{"compound": "Hf3Au", "space_group": "Pm-3n", "method": "r²SCAN", "volume [Å³ per atom]": 20.1}
{"compound": "Sc₆Ir₂Ga", "space_group": "Immm", "method": "r²SCAN", "volume [Å³ per atom]": 20.6}
{"compound": "Ti₄AuAsN₂", "space_group": "P6̄m2", "method": "r²SCAN", "volume [Å³ per atom]": 13.1}
{"compound": "SrPu(PO4)2", "space_group": "C2/m", "method": "r²SCAN", "volume [Å³ per atom]": 14.2}
{"compound": "Zr₂PdPt₅", "space_group": "Pbam", "method": "r²SCAN", "volume [Å³ per atom]": 16.2}
{"compound": "Ca₄Au₉Al₁₃", "space_group": "P6̄m2", "method": "r²SCAN", "volume [Å³ per atom]": 19.1}
{"compound": "La3In5", "space_group": "Cmcm", "method": "r²SCAN", "volume [Å³ per atom]": 29.6}
{"compound": "La₂Fe₃Si₅", "space_group": "Ibam", "method": "r²SCAN", "volume [Å³ per atom]": 16.7}
{"compound": "LaPd₄Si₁₂", "space_group": "Im3̄", "method": "r²SCAN", "volume [Å³ per atom]": 17.3}
{"compound": "MgAg₅Zn", "space_group": "P4/mmm", "method": "r²SCAN", "volume [Å³ per atom]": 17.9}
{"compound": "HfTi₃P", "space_group": "Pnma", "method": "r²SCAN", "volume [Å³ per atom]": 17.0}
{"compound": "Zr3TaCo8", "space_group": "R3m", "method": "r²SCAN", "volume [Å³ per atom]": 13.7}
{"compound": "CsNaAsH", "space_group": "P3m1", "method": "r2SCAN+rVV10", "volume [Å³ per atom]": 28.4}
{"compound": "RaCaMgP₂", "space_group": "Cmc2₁", "method": "r2SCAN+rVV10", "volume [Å³ per atom]": 27.1}
{"compound": "Mg₂Pd₂₁P₆", "space_group": "Fm3̄m", "method": "r²SCAN", "volume [Å³ per atom]": 14.9}
{"compound": "Rb₂HgPtBr₆", "space_group": "Fm3̄m", "method": "r2SCAN+rVV10", "volume [Å³ per atom]": 31.6}
{"compound": "SrIrGa₅", "space_group": "P4/mmm", "method": "r²SCAN", "volume [Å³ per atom]": 19.5}
{"compound": "Ba₈NiIn₂", "space_group": "C2/m", "method": "r²SCAN", "volume [Å³ per atom]": 50.9}
{"compound": "La₂AuO₄", "space_group": "Cmce", "method": "r²SCAN", "volume [Å³ per atom]": 15.7}
{"compound": "C₁₃H₁₈N₄S", "space_group": "P1̄", "method": "r2SCAN+rVV10", "volume [Å³ per atom]": 9.1}
{"compound": "magnesium titanium trioxide (MgTiO₃)", "space_group": "P1̄", "method": "r²SCAN", "volume [Å³ per atom]": 14.2, "expt.": "MgTiO3 (R-3): volume = 10.25 Å³/atom (diffraction)"}
{"compound": "Au₇GaSn₂Sb₂", "space_group": "I4/mmm", "method": "r²SCAN", "volume [Å³ per atom]": 22.7}
{"compound": "PuSbO₄(OH)₂", "space_group": "P1̄", "method": "r²SCAN", "volume [Å³ per atom]": 11.1}
{"compound": "SrHg₂In₂", "space_group": "I4/mmm", "method": "r²SCAN", "volume [Å³ per atom]": 27.3}